Crystal, Space group, Case, measured, Method, Volume per atom [Å3/atom]
KV3O7, No. 59, -, -, r²SCAN+U, 14.6
LiNiMnO4, No. 74, -, -, hybrid DFT (HSE06), 9.4
Co2(AsO4)Cl, No. 11, -, volume 13.98 Å³/atom (diffraction), DFT (PBEsol), 13.4
Bi2Te3-type In2Te3, R-3m, -, In2Te3 (F-43m): volume 35.18 Å³/atom (diffraction), rev-vdW-DF2, 30.8
Er6MnTe2, No. 189, -, -, DFT (r2SCAN), 26.4
tetragonal Sr2NiWO6, -, -, volume 12.22 Å³/atom (diffraction), r²SCANh, 12.2
Heusler Fe2VSi, -, -, volume 11.15 Å³/atom (diffraction), DFT (r2SCAN), 11.2
Ba2TeSe2, No. 139, -, -, r²SCAN+rVV10, 34.1
Pt3Si, Pm-3m, -, -, DFT (r2SCAN), 14.6
Mn2SbO2(AsO4), No. 62, -, -, r²SCAN+U, 13.9
Na2AuBi2, No. 12, -, -, HSEsol, 27.7
Ba5Ru2O10, No. 194, -, "volume 16.32 Å³/atom (293 K, diffraction)", DFT (r2SCAN), 16.2
LiVMoO6, No. 8, -, -, DFT (r2SCAN), 11.6
Sr2Fe2Ge2N, C2/m, -, -, DFT (r2SCAN), 19.6
Al5P3Se3, Pmm2, -, -, r²SCAN+rVV10, 22.3
La3AlO6, No. 36, -, -, r²SCAN+U, 15.6
LiSrPO4, P61, -, -, SCAN, 12.5
Mn5Os3, Amm2, no spin, -, DFT (r2SCAN), 11.9
Ge(TeO3)2, No. 14, -, "volume 14.81 Å³/atom (293 K, diffraction)", DFT (r2SCAN), 15.3
fluoro-tremolite Ca2Mg5Si8O22F2, -, -, volume 11.51 Å³/atom (diffraction), DFT (r2SCAN), 11.6
RbAuTl4, No. 51, -, -, DFT (r2SCAN), 31.5
Mo2C, No. 60, -, -, DFT (r2SCAN), 12.4
TaFeAs, Pnma, -, -, DFT (r2SCAN), 13.9
MgTi2O4, No. 88, -, -, r²SCAN+U, 11.2